[r²SCAN+U+rVV10] Fe3Br5F2 (P2/m): net magnetization = 0.30 μB/atom
[r2SCAN] SrCd2Si2 (I4/mmm): ΔEf = -0.25 eV/atom
[PBE] Cs4Pb4Sn5 (I4), no spin: ρ = 5.03 g/cc, cohesive energy (E_coh) = 2.58 eV/atom
[r2SCAN] Ti2AuH2 (I4/mmm): cell volume per atom = 11.1 Å^3/atom
[DD-RSH-CAM with spin-orbit coupling] TlCaBr3 (Pnma): calculated energy by which the lowest direct gap exceeds the band gap with the DD-RSH-CAM functional = 0.06 eV
[r2SCAN] CoNi5 (P-62m): ρ = 9.26 g/cc, E_hull (compound itself excluded from the hull) = 34 meV atom⁻¹, cohesive energy (E_coh) = 4.64 eV/atom, Fermi-level density of states = 1.21 per eV per atom
[LDA] Mn2PtO6 (C2/m): maximum local magnetic moment = 2.15 Bohr magnetons, saturation magnetization = 0.00 T, energetic preference for ferromagnetism over the lowest-lying alternative ordering = -67 meV per magnetic atom
[r²SCAN+U] Ba2GdWO6 (C2/m): maximum local magnetic moment = 6.83 Bohr magnetons, saturation magnetization = 0.00 T, energetic preference for ferromagnetism over the lowest-lying alternative ordering = -13 meV per magnetic atom
[r²SCAN+rVV10] Rb3As7 (P-1): E_hull (compound itself excluded from the hull) = 11 meV atom⁻¹
[r2SCAN] Re4CoOs3 (Amm2): maximum local magnetic moment = 0.80 Bohr magnetons, saturation magnetization = 0.00 T, Fermi-level spin polarization magnitude = 0.0 %, energetic preference for ferromagnetism over the lowest-lying alternative ordering = -0.5 meV per magnetic atom
[r²SCAN+U+rVV10] FeCl3 (R-3c): cell volume per atom = 21.1 Å^3/atom; vs experiment: FeCl3 (R-3): volume = 23.12 Å³/atom (diffraction)
[PBE0] CsAsF6 (R-3): ΔEf = -2.58 eV/atom